r²SCAN run on B2PSb (R3m) finished: cell volume per atom = 14.8 Å^3/atom
HSE03 run on intermetallic V5Mo2 (I4/mmm) finished: density of states within about 0.2 eV of the Fermi energy = 1.022 states/eV per atom
LC-ωPBE run on ordered Ga0.4Sc0.6N (C2/m) finished: cell volume per atom = 10.4 Å^3/atom
rev-vdW-DF2 run on In3GaAl2N6 (indium gallium aluminum nitride) (P3m1) finished: formation energy from the elements = -0.54 eV/atom
BLYP run on beta1-Cu3Al (Fm-3m) finished: minimum optical phonon frequency ω_min at the Γ point (imaginary modes negative) = 135.6 1/cm
LDA run on rhombohedral antimony, +0.5% equibiaxial strain in (11-20) (remark: doubtful: the k-mesh, or the interpolation on it, may be too coarse) finished: density of states within about 0.2 eV of the Fermi energy = 0.073 states/eV per atom
PET-OMat-S (machine-learned potential) run on orthorhombic tridymite (SiO2) (C2221), -0.5% biaxial strain in the (001) plane finished: cell volume per atom = 15.5 Å^3/atom [experimental value: unstrained SiO2 (C2221): volume = 15.08 Å³/atom (diffraction)]
vdW-DF-C09 run on ordered Zn0.5Cd0.5P2 (Pc) finished: formation energy from the elements = -0.11 eV/atom
r²SCAN run on LaSc3O6 (lanthanum scandium oxide) (R-3) finished: minimum optical phonon frequency ω_min at the Γ point (imaginary modes negative) = 74.12 1/cm, lattice thermal conductivity (κ_xx + κ_yy + κ_zz)/3 at 300 K = 4.481 W/m-K, basal-plane (⊥ c) lattice thermal conductivity at T = 300 K = 5.045 W/m-K, isotopically pure lattice thermal conductivity κ_pure at 300 K, averaged over x, y and z = 4.481 W/m-K
LDA run on ZnPb3O4 (Pmm2) finished: conduction-band effective mass = 0.78 m_0
HSE06 run on indium(III) antimonide (I4/m), constrained to the InBi lattice (remark: doubtful) finished: density of states within about 0.2 eV of the Fermi energy = 0.490 states/eV per atom
HSE06 run on SnHgSeTe (P-6m2) finished: theoretical band gap E_g = 0.00 eV